cubic GeNSc₃ in #221, under 6 GPa pressure | r2SCAN | a 4.283 Å | calculated density 4.681 g/cm^3 | nearest-neighbor distance averaged over all atoms 2.319 Å | shortest center-to-vertex distance in the Sc coordination polyhedron 2.142 Å | longest Sc–neighbour distance in the first coordination sphere 2.142 Å | relative volume change -4.383 %
trigonal Ba₃MnO₆Sb₂ in #164, under 9 GPa pressure | r2SCAN | a 5.680 Å | c-axis lattice parameter 6.799 Å | calculated density 7.048 g/cm^3 | nearest-neighbor distance averaged over all atoms 2.202 Å | shortest center-to-vertex distance in the O coordination polyhedron 2.019 Å | relative volume change -8.983 %
TaMoNiAl9 in R3, at 5 GPa | r2SCAN | a 4.811 Å | c-axis lattice parameter 26.04 Å | calculated density 5.521 g/cm^3 | nearest-neighbor distance averaged over all atoms 2.644 Å | shortest center-to-vertex distance in the Ta coordination polyhedron 2.700 Å | longest Ta–neighbour distance in the first coordination sphere 2.779 Å
trigonal hafnium tungstate in #164, (0001) in-plane biaxial strain of +2% | rev-vdW-DF2 | a 6.027 Å | c-axis lattice parameter 5.424 Å | calculated density 6.560 g/cm^3 | nearest-neighbor distance averaged over all atoms 1.813 Å | shortest center-to-vertex distance in the O coordination polyhedron 1.742 Å | longest O–neighbour distance in the first coordination sphere 1.818 Å
BaHfS3 in R-3 | HSE06 | a 6.825 Å | c-axis lattice parameter 19.86 Å | calculated density 5.123 g/cm^3 | nearest-neighbor distance averaged over all atoms 2.641 Å
trigonal BiSb₅Se₆Te₃ in #156 | HSE06+D3 | a 4.111 Å | c-axis lattice parameter 29.77 Å | calculated density 6.383 g/cm^3 | nearest-neighbor distance averaged over all atoms 2.866 Å
Ga₄S₂SeTe, two-dimensional structure, uniaxial strain ε_xx = -1.5%, x ∥ shortest lattice vector | PBEsol | a 3.698 Å | cell parameter along the b axis 6.481 Å | nearest-neighbor distance averaged over all atoms 2.402 Å | thickness between the outermost atoms 5.057 Å | shortest center-to-vertex distance in the Te coordination polyhedron 2.605 Å | longest Te–neighbour distance in the first coordination sphere 2.628 Å
rhombohedral Cl₆KNa₂Y in #146, (0001) in-plane biaxial strain of +3% | HSE06 | a 7.369 Å | c-axis lattice parameter 18.98 Å | calculated density 2.159 g/cm^3 | nearest-neighbor distance averaged over all atoms 2.737 Å | shortest center-to-vertex distance in the Y coordination polyhedron 2.655 Å | longest Y–neighbour distance in the first coordination sphere 2.658 Å
Ta2WVS8 in Imm2, at 1 GPa | r²SCAN+D3(BJ) | a 3.240 Å | cell parameter along the b axis 24.01 Å | c-axis lattice parameter 5.617 Å | calculated density 6.485 g/cm^3 | nearest-neighbor distance averaged over all atoms 2.410 Å | shortest center-to-vertex distance in the W coordination polyhedron 2.392 Å
orthorhombic CoPd₂ in #71, (001) in-plane biaxial strain of +0.75% | PBEsol | a 2.700 Å | cell parameter along the b axis 3.730 Å | c-axis lattice parameter 8.028 Å | calculated density 11.17 g/cm^3 | nearest-neighbor distance averaged over all atoms 2.621 Å | shortest center-to-vertex distance in the Co coordination polyhedron 2.646 Å
orthorhombic CaCuO₂ in #65, uniaxial [001] strain of +1% | r2SCAN | a 5.387 Å | cell parameter along the b axis 11.01 Å | c-axis lattice parameter 3.180 Å | calculated density 4.778 g/cm^3 | nearest-neighbor distance averaged over all atoms 2.060 Å | shortest center-to-vertex distance in the O coordination polyhedron 1.931 Å
tetragonal BaBi₂Zn in #139 | r2SCAN | a 4.635 Å | c-axis lattice parameter 24.13 Å | calculated density 7.952 g/cm^3 | nearest-neighbor distance averaged over all atoms 3.147 Å; vs experimental value: a = 4.86, c = 21.99 Å (X-ray diffraction), density = 7.98 g/cm³ (SrZnBi2 type, single crystal, X-ray density, X-ray diffraction)